DFT results

Formula	Space group	System	Theory	Remark	Result	experiment
TlRb₂KCl₆	No. 148	-	WC	-	lowest zone-centre optic mode frequency (negative when imaginary) 50.80 cm-1	-
AlAuScLi	No. 216	-	MS2	-	V/N 16.4 A^3/atom	-
PdNi₃	No. 221	in the unit cell of Ni₃Fe	r2SCAN	-	lowest zone-centre optic mode frequency (negative when imaginary) 193.6 cm-1	-
SrS2	I4/mcm	at 4.5 GPa	PBEsol	without LO-TO splitting	highest Γ-point phonon frequency 497 cm-1	SrS2 (C2/c): highest zone-centre phonon 474 cm⁻¹ (nanostructure, Raman)
AlGa₂CuLa	No. 44	in the unit cell of LaPtGa₂Al	r2SCAN	-	electron-phonon resistivity at 300 K 19.9 μΩ-cm	-
GaAg	No. 187	-	HSE06	-	calculated band-gap energy 0.00 eV	-
InAg₂	No. 63	(001) biaxial strain, ε = +0.75%	PBEsol	-	calculated band-gap energy 0.00 eV	-
scheelite WSrO₄	-	-	r2SCAN	-	ρ_calc 6.330 g cm⁻³; mean nearest-neighbor separation 1.918 Å; a 5.431 Å; c 11.93 Å; mean distance between the strontium site and the 8 closest atoms 2.597 Å	density 6.35 g/cm³ (scheelite, calculated from X-ray cell), a = 5.4, c = 11.9 Å (tetragonal)
RhNaF₆	No. 148	-	PBEsol	without LO-TO splitting	highest Γ-point phonon frequency 640 cm-1	-
CaZn4	I4/mmm	-	PET-MAD-S 1.6 (machine-learned potential)	doubtful: it relaxed to a cell whose proportions differ from the given one's by over 8%; without LO-TO splitting	highest Γ-point phonon frequency 204 cm-1	-
ordered ScTe₀.₅S₀.₅	No. 166	-	r2SCAN	-	ab-plane electron-phonon resistivity at 300 K 51.28 μΩ-cm; c-axis resistivity due to electron-phonon scattering at 300 K 257.9 μΩ-cm; λ 0.341; conduction-electron mean free path at 300 K 6.984 nm	-
BaBi2S4	R-3m	-	r²SCAN+rVV10+SOC	-	V/N 27.7 A^3/atom	-
ZrHfGe₂O₈	No. 119	-	r²SCAN+D3(BJ)-ATM	-	V/N 11.6 A^3/atom	-
Zn₃BeS₄	No. 156	-	vdW-DF3-opt2	-	CBM effective mass 0.20 m_e	-
Al₂Ga₃PAs₄	No. 160	-	GFN1-xTB (tight binding)	-	bulk modulus 63 GPa	-
MoAs₂	No. 12	under 5 GPa	PBEsol	-	DOS within ~0.2 eV of EF 0.327 states/eV per atom; Hill shear modulus 103.1 GPa; isotropic Young's modulus in the Voigt–Reuss–Hill (VRH) scheme 259.7 GPa; Poisson's ratio (Voigt–Reuss–Hill average) 0.259; polycrystalline longitudinal sound velocity 6.128 km s⁻¹; S-wave velocity of the polycrystalline material 3.495 km s⁻¹	-